Calculated properties

## Ag (space group Fm-3m), at 3 GPa
SCC-DFTB (tight binding) results
average volume per atom: 18.7 A^3/atom
experiment: Ag (Fm-3m) at ambient pressure: volume 17.06 Å³/atom (diffraction)